[CHGNet 0.3.0 (machine-learned potential)] wurtzite CSi (remark: without LO-TO splitting): highest optical phonon frequency at Γ = 665 cm-1; vs observed: CSi (3-layer polytype, F-43m): highest zone-centre phonon 795 cm⁻¹ (Raman)
[GW (G0W0 from PBE)] Ga3AlN4 [P3m1]: computed bandgap = 3.33 eV; vs observed: Ga3AlN4 (alloy, P63mc): band gap 3.95 eV (film, 106 nm, 300 K, spectroscopic ellipsometry)
[MACE-MPA-0 (machine-learned potential)] Pb2NbSnO6 [P4/mmm]: atomic volume = 14.0 Å3/atom
[DFT (LDA)] monoclinic Ge11Sn5 [Pm] (remark: doubtful: it includes the strain energy of another functional's geometry): E_form = 0.09 eV/atom
[DFT-PBE] HfZr2TiSi8 [Cm]: density of states within about 0.4 eV of the Fermi energy = 0.264 states/eV per atom
[DFT (LDA)] cubic GaN2Sc [Fd-3m] (remark: doubtful: it includes the strain energy of another functional's geometry): total-energy difference E − E(ordered R-3m) = 7.403 meV/atom
[PW91] tetragonal FeN [I4/mmm]: magnetic moment per atom = 0.00 μB per atom
[PBEsol+U] orthorhombic NbO4V [Cmmm], constrained to the TaNbO4 lattice: magnetic moment per atom = 0.32 μB per atom